Simulation summary

Compound & Space group & Case & Functional & V/N [Å³ per atom] & lab value \\
\hline
Cd4Zn2Se5Te & P3m1, trigonal & at 0.5 GPa & DFT-r2SCAN & 27.5 & - \\
Y2ScCu3 & P4/mmm, tetragonal & - & BEEF-vdW & 20.0 & - \\
Ni3C & R-3c & -1% uniaxial strain along [11-20] & MACE-MPA-0 (machine-learned potential) & 9.7 & - \\
Mg2In3GaO8 & R-3m, rhombohedral & -3.6% biaxial strain in the (11-20) plane & DFT-r2SCAN & 11.7 & - \\
delafossite LaCuO2 & - & -2.4% biaxial strain in the (0001) plane & PET-OMAD-S (machine-learned potential) & 17.4 & unstrained LaCuO2 (R-3m): volume = 18.10 Å³/atom (diffraction) \\
Ru2C & Pnnm, orthorhombic & - & DFT (LDA) & 11.0 & - \\
CuAgCdSnS2Se2 & P1, triclinic & - & r²SCAN+D3(BJ) & 24.0 & - \\
NiAgIn4 & P4/mmm, tetragonal & - & DFT-r2SCAN & 21.6 & - \\
RbMg3ZnPAs2 & Pmm2 & - & DFT-r2SCAN & 24.4 & - \\
NbVAl6 & P4/mmm, tetragonal & - & DFT-r2SCAN & 15.1 & - \\
HfTa2Pt2S10 & C2/m, monoclinic & - & HSE06+D3(BJ) & 18.8 & - \\
YTaAs & I4/mmm, tetragonal & +0.75% biaxial strain in the (001) plane & PET-OMAD-S (machine-learned potential) & 20.0 & - \\